Simulation summary

r2SCAN+rVV10 gives Cs2Sc6GeTe8 (P-31m) a ρ_calc of 4.85 g/cm3, a formation energy with respect to competing phases of 33 meV/atom and a cohesive energy of 4.39 eV atom⁻¹.
r²SCAN gives Ta2FeRu3Al2 (P-4m2, #115) a cell volume per atom of 14.1 Å³ per atom.
r²SCAN predicts that InRe3N6 (P31, #144) has a lowest antisite pair formation energy of 6.69 eV.
Experimentally, SrBe3O4 (P-62c) has a volume of 10.21 Å³/atom (diffraction). r²SCAN predicts that SrBe3O4 (P6322, #182) has a cell volume per atom of 10.2 Å³ per atom.
r²SCAN gives Ti5Ta3Al2B8C2 (P63/mmc, #194) a shear modulus of 190 GPa and a modulus of elasticity of 446 GPa.
r²SCAN predicts that Mg2PN3 (P42/mnm, #136) has a B0 of 150 GPa.
PBEsol gives Pt4Bi3Sb5 (R3, #146) a net magnetization of 0.00 μB per atom.
r²SCAN gives MgZrTa2O8 (C2/c) (remark: without LO-TO splitting) an ω_max(Γ) of 848 1/cm.
r2SCAN+rVV10 gives LaAlN2 (I-42d, #122) a cell volume per atom of 14.0 Å³ per atom.
r2SCAN+rVV10 predicts that a ScGaTe3(01-18) slab (R3m, #160) has a surface energy σ of 0.48 J/m^2.
r²SCAN predicts that the (001) surface of WGeSi (P4/nmm) has an electron work function of 4.57 eV.
r²SCAN predicts that Zr12SnTa2W2O36 (C2, #5) has a theoretical E_gap of 2.11 eV.